Benchmark for C4H4BaO6 (P212121)

Volume: calculated: r2SCAN+rVV10 10.12 Å³/atom | lab: 10.34 Å³/atom (293 K, diffraction)